Calculated properties

Crystal & Symmetry & Case & Theory & Remark & Result & experiment \\
\hline
15R-zinc monosulfide & - & - & DFT (PBE) & - & calculated largest E_g near the Fermi energy 2.471 eV; calculated HOMO-LUMO gap 2.471 eV & ZnS (phase not stated): band gap = 3.8 eV (n-type) \\
P2-sodium cobalt oxide & P6_3/mmc & (11-20) surface, 5.9 Å film & DFT (PBE) & - & surface energy per unit area 1.42 J/m^2 & - \\
CuLaSb2 & P4/nmm & (100) surface, 6.6 Å film & DFT (r2SCAN) & doubtful & near-Fermi-level density of states (DOS, window half-width ≈ 0.2 eV) 0.474 states/eV per atom & - \\
Fe6Mn & C2/m & (100) surface, 8.7 Å film & DFT (r2SCAN) & doubtful: it includes the strain energy of another functional's geometry & surface energy per unit area 2.60 J/m^2 & - \\
InScN2 & P4/mmm & neutral vacant N site (Va_N) (next to 2 In and 4 Sc), 32-atom cell, from the pure elements & DFT (PBEsol) & doubtful: it includes the strain energy of another functional's geometry & defect formation energy 2.48 eV & - \\
alpha-trisilicon tetranitride & - & N-site Ge (Ge_N) (site 4 of 4), 1 in 16 & DFT (PBEsol) & - & net spin magnetization integrated over the cell 1 μB; maximum site-projected spin moment 0.320 μB & - \\
FeOCl-type zirconium nitride bromide & - & - & PBE+D3(BJ) & - & cell volume per atom 21.4 Å3/atom & volume = 21.37 Å³/atom (diffraction) \\
HgCaP & P-62m & - & PET-OMAD-S (machine-learned potential) & - & cell volume per atom 21.6 Å3/atom & - \\
InAlPSb & P3m1 & neutral P vacancy, 36-atom cell & DFT (PBEsol) & - & average outward displacement of the defect's nearest neighbors -0.338 angstrom; maximum host-atom displacement Δr_max 0.738 angstrom & - \\
Al4PAs3 & Amm2 & Sn substituting for As (site 2 of 2), 1 in 12 & vdW-DF2 & - & calculated largest E_g near the Fermi energy 0.988 eV; calculated HOMO-LUMO gap 0.000 eV & - \\
TiNb2C3 & C2/m & C-site Si (Si_C) (site 1 of 2), 1 in 15 & DFT (PBE) & - & energy of substitution 2.95 eV & - \\
AlIn2PAs2 & Cm & (010) surface, 6.3 Å film & DFT (PBE) & - & calculated E_g^dir 0.986 eV & - \\
AlInN2 & I-42d & (110) surface, 8.3 Å film & DFT (PBEsol) & - & CBM depth below vacuum 4.39 eV & - \\
L10 GaMn & P4/mmm & (110) surface, 7.7 Å film & DFT (r2SCAN) & - & net magnetization 1.65 μ_B/atom & - \\
NaNCO & R3m & (11-20) surface, 5.2 Å film & DFT (r2SCAN) & - & calculated band gap 5.05 eV & - \\
L10 FeNi & P4/mmm & (110) surface, 10.7 Å film & CHGNet 0.3.0 (machine-learned potential) & - & surface energy per unit area 1.35 J/m^2 & - \\
Ge3Si3N8 & P-6 & N-site C (C_N) (next to 1 Ge and 2 Si), 6.25% C & HSE06@PBE & - & calculated largest E_g near the Fermi energy 2.181 eV; calculated HOMO-LUMO gap 2.021 eV; net spin magnetization integrated over the cell 1 μB; maximum site-projected spin moment 0.234 μB & - \\
CsInO2 & P63/mmc & neutral In vacancy, 32-atom cell & DFT (PBEsol) & - & average outward displacement of the defect's nearest neighbors 0.293 angstrom; maximum host-atom displacement Δr_max 0.298 angstrom & - \\
TaYSi2 & Pmc2_1 & Ta-site Hf (Hf_Ta), 12.5% Hf & DFT (r2SCAN) & - & a-axis length 3.803 angstrom; b lattice parameter 5.365 angstrom; lattice parameter c 7.042 angstrom; average bond length at the dopant site (7 nearest neighbors) 2.822 angstrom; change in cell volume per atom 0.870 % & - \\
HfMgB4 & Pmmm & neutral Mg-on-Hf antisite (Mg_Hf), 24-atom cell, from the pure elements & DFT (PBE) & doubtful: it includes the strain energy of another functional's geometry & defect formation energy 2.86 eV & - \\
LiNaS2 & C2/m & - & DFT (PBEsol) & - & lowest optical phonon frequency at Γ (imaginary shown as negative) 117.5 cm^-1 & - \\
Al4C2Si & R-3m & (11-20) surface, 3.6 Å film & DFT (PBE) & - & CBM depth below vacuum 3.73 eV & - \\
Li2CaGeO4 (lithium calcium germanate) & I-42m & (100) surface, 12.8 Å film & DFT (PBEsol) & - & ionization potential 7.05 eV & - \\
WMoSe4 & - & W-site Cr (Cr_W) in a sheet, 25% Cr & rev-vdW-DF2 & doubtful & CBM depth below vacuum 4.20 eV & - \\